compound & space group & case & functional & volume per atom [Å^3/atom] & lab value \\
\hline
LiCuC$_{2}$ & #123 & - & vdW-DF3-opt2 & 13.4 & - \\
V$_{2}$Zn$_{5}$Pt & #21 & - & r2SCAN & 14.2 & - \\
Cu$_{2}$ZnSnS$_{4}$ & #31 & - & PET-MAD-S 1.6+D3(BJ) (machine-learned potential) & 19.5 & Cu2ZnSnS4 (I-4): volume = 20.02 Å³/atom (293 K, diffraction) \\
Ag$_{2}$SnPbBr$_{6}$ & #8 & - & AM05 & 36.4 & - \\
YGe$_{3}$ & #63 & [010] axis strained uniaxially by -1% & HSE06 & 20.4 & - \\
CsAgPo & P4/nmm & +2% biaxial strain in the (001) plane & PBEsol & 37.1 & - \\
Zn$_{3}$PtSn$_{8}$ & #221 & - & r2SCAN & 24.3 & - \\
W$_{2}$MoRu & #225 & - & PBEsol & 15.1 & - \\
KLi$_{2}$SbS$_{4}$ & #121 & - & r2SCAN & 24.0 & - \\
Mg$_{3}$STe$_{2}$ & #164 & - & vdW-DF-cx & 23.1 & - \\
CsLi$_{2}$TaS$_{4}$ & #121 & - & r2SCAN & 26.5 & - \\
Ta$_{2}$VB$_{4}$ & #71 & - & r²SCAN+SOC & 9.8 & - \\
Mg$_{6}$NbV$_{2}$Pb$_{3}$ & #12 & - & r2SCAN & 20.6 & - \\
MgTi$_{2}$Pd$_{3}$ & #123 & - & r²SCAN+D3(BJ) & 15.2 & - \\
BaCaTe$_{2}$ & #194 & - & WC & 36.2 & - \\
ZnGe$_{2}$ & #225 & - & PBEsol & 18.9 & - \\